{"compound": "AgCuAu2Sn2", "space_group": "Immm", "method": "DFT (r2SCAN)", "density of states within about 0.2 eV of the Fermi energy [states/eV per atom]": 0.330}
{"compound": "BaSrTiSnO6", "space_group": "Pmmm", "system": "5 GPa", "method": "DFT-PBE", "wavenumber of the lowest-lying optical phonon at the Brillouin zone centre (negative if imaginary) [cm^-1]": -216.7}
{"compound": "RbBe2BO3F2", "space_group": "R32", "system": "5 GPa", "method": "DFT (r2SCAN)", "average volume per atom [Å3/atom]": 10.9, "measured": "RbBe2BO3F2 (R32) at ambient pressure: volume = 12.53 Å³/atom (293 K, diffraction)"}
{"compound": "BiNbO4", "space_group": "Cmmm", "method": "PBE+rVV10L", "theoretical minimum vertical band gap [eV]": 1.274, "measured": "BiNbO4 (P-1): optical gap = 3.36 eV (at an unstated temperature, by diffuse reflectance, on a polycrystal)"}
{"compound": "ReMo3SSe7", "space_group": "P3m1", "method": "PBE+D3(BJ)", "ρ_calc [g/cm³]": 7.645, "average nearest-neighbour interatomic distance [angstrom]": 2.505, "lattice parameter a [angstrom]": 3.248, "lattice parameter c [angstrom]": 25.17, "average Re-site bond length (6 nearest neighbors) [angstrom]": 2.524}
{"compound": "K2SeBr6", "space_group": "Fm-3m", "system": "-2% uniaxial strain parallel to [111]", "method": "HSE06@PBE", "theoretical minimum vertical band gap [eV]": 2.656}
{"compound": "Sn3HfO8", "space_group": "Pmmm", "method": "DFT-PBEsol", "formation energy [eV per atom]": -2.24}
{"compound": "ZnSiSb2", "space_group": "P4/mmm", "method": "WC", "remark": "doubtful", "density of states within about 0.2 eV of the Fermi energy [states/eV per atom]": 0.456}